| Crystal | Space group | Case | Method | Remark | Result | experiment |
|---|---|---|---|---|---|---|
| KZnP | No. 194 | - | r2SCAN | - | V/N 24.0 A^3/atom | volume = 24.48 Å³/atom (diffraction) |
| InAlPSb | No. 156 | - | PBE+D3(BJ) | - | shear modulus (VRH average) 28.80 GPa; Young's modulus (Voigt–Reuss–Hill average) 74.17 GPa; C$_{11}$ 100.6 GPa; C$_{12}$ 41.46 GPa; C$_{13}$ 29.19 GPa; C$_{33}$ 123.2 GPa | - |
| SnGe$_2$Te$_3$ | No. 164 | - | WC | doubtful: the gap is so narrow that the bands may be crossed or inverted | computed min. direct gap 0.141 eV | - |
| BaSrZrSnO6 | F-43m | +1.2% biaxial strain in the (001) plane | rigid-ion Morse (force field) | - | V/N 14.4 A^3/atom | - |